DFT results

HSE gives Sr2CuO3 (Immm) (-2% uniaxial strain along [001]) a calculated electronic band gap of 0.0 eV. In experiments on unstrained Sr2CuO3 (single-chain cuprate, Immm), the band gap is 1.5 eV.
r2SCAN0 gives Cu3As (Pm-3m) a calculated electronic band gap of 2.4 eV.
HSE gives Zr3V2Zn (P4/mmm) (on the lattice of Zr3Ti2Zn) a D(E) averaged from about 0.2 eV below to about 0.2 eV above EF of 1.041 states/eV per atom.
PET-OMat-S (machine-learned potential) gives zinc-blende GaN a Tr(κL)/3 at 300 K of 195.6 W/(m K) and a directionally averaged lattice thermal conductivity at 300 K without isotope scattering of 280.6 W/(m K). In the lab, GaN (P63mc) shows a thermal conductivity of 210 W/(m K) (300 K).
WC gives Rb3SeO4F (P-43m) a calculated electronic band gap of 4.1 eV.
GGA-PBEsol gives RbAgTe (P-6m2) a conduction-band effective mass of 0.06 m_e.
DD-r2SCANH gives CaMgTl2BrCl5 (P1) (at 4 GPa) a calculated minimum vertical band gap of 5.396 eV.
BEEF-vdW predicts that HfPdCuGa2 (I-4m2) has an enthalpy of formation of -0.3 eV atom⁻¹.
r²SCAN predicts that Pt2SeS (Fmmm) (-2.25% uniaxial strain along [100]) has a calculated minimum vertical band gap of 0.424 eV.
PBEsol+DMFT predicts that Ir2Ni2GeSi (P4mm) has a maximum PM-phase persistent d-shell moment of 0.098 μ_B, a largest instantaneous d-shell moment m_inst of 0.988 μ_B and a mass enhancement m*/m of 1.166.
GGA-PBEsol predicts that Mg2GeSiSb4 (I-4) has an enthalpy of formation of 0.0 eV atom⁻¹.
N12-SX gives RbK3Na2As2 (P3m1) (-2% uniaxial strain along [11-20]) a calculated minimum vertical band gap of 0.656 eV, a strain energy per atom of 1.454 meV per atom and a uniaxial normal stress (compression negative) of -0.667 GPa.
HSE gives BaAlIn2Ge (Imm2) a minimum optical phonon frequency ω_min at the Γ point (imaginary modes negative) of 44.73 cm-1.
BEEF-vdW gives ZnAt2 (P-3m1) a minimum optical phonon frequency ω_min at the Γ point (imaginary modes negative) of 25.13 cm-1.
r²SCAN gives Au3SeF2 (Immm) a D(E) averaged from about 0.2 eV below to about 0.2 eV above EF of 0.207 states/eV per atom.
GGA-PBEsol predicts that TiPdRhGa (I-4m2) has a stiffness matrix element C13 of 162.4 GPa, a stiffness matrix element C33 of 288.7 GPa, a stiffness matrix element C44 of 80.67 GPa, a Drude ħω_p (rms average over x, y and z) of 2.008 eV, a ħω_p,ab of 1.554 eV and an ωp ∥ c of 2.695 eV.
r2SCAN+D3(BJ) predicts that bismuthinite (Bi2S3) (Pnma) has an enthalpy of formation of -0.5 eV atom⁻¹. Measurements on it find a formation enthalpy of -143.1 kJ/mol (orthorhombic, 298 K).
GGA-PBEsol gives Ba2ZrHfO6 (P4/mmm) a cell volume per atom of 14 Å3/atom.
GGA-PBEsol predicts that CsIrS2 (R3m) has an orientationally averaged refractive index in the long-wavelength limit of 3.092.
LDA gives SnTe3 (P4/mmm) (remark: doubtful) a D(E) averaged from about 0.2 eV below to about 0.2 eV above EF of 0.503 states/eV per atom and an average Fermi velocity of 9.528 10⁵ m/s.
rev-vdW-DF2 gives Au2GeSe3 (Imm2) (remark: without LO-TO splitting) an ω_max(Γ) of 226 cm-1.
GGA-PBEsol gives Nb2CuC (P63/mmc) (remark: without LO-TO splitting) an ω_max(Γ) of 657 cm-1.
r2SCAN+SOC gives Mg2SiGeP3Bi (P1) an enthalpy of formation of -0.3 eV atom⁻¹.
TM predicts that Nb2Ni2SiGe (Imma) has a D(E) averaged from about 0.4 eV below to about 0.4 eV above EF of 0.708 states/eV per atom and an energy of mixing ΔE_mix (reference states: NbNiSi and NbNiGe, both in space group P4/nmm) of 3.341 meV per atom.
evGW@r2SCAN predicts that ZrPt2Se5Te (Cm) has a calculated minimum vertical band gap of 1.263 eV.
GGA-PBEsol predicts that ZrAg2Au (I4/mmm) has a Debye temperature from elastic constants of 246.0 K.
LDA predicts that TlCdSbCl6 (P312) has a cell volume per atom of 29 Å3/atom.
MS1 predicts that ScAlTa2O8 (Cmmm) has a conduction-band effective mass of 1.10 m_e.
r²SCAN gives Ba2Se3 (Cmc21) an ε(0) of 21.
r2SCAN+rVV10 predicts that Mo2ZrS3Te3 (P3m1) has an enthalpy of formation of -0.7 eV atom⁻¹.
HSE06+D3 gives GaS (Fmm2) (remark: without LO-TO splitting) an ω_max(Γ) of 370 cm-1. In experiments on GaS (hexagonal layered, P63/mmc), the highest zone-centre phonon is 360 cm⁻¹ (300 K, Raman spectroscopy).
GGA-PBEsol gives PtZn3 (P-6m2) an electrical resistivity at 300 K of 9 μΩ cm.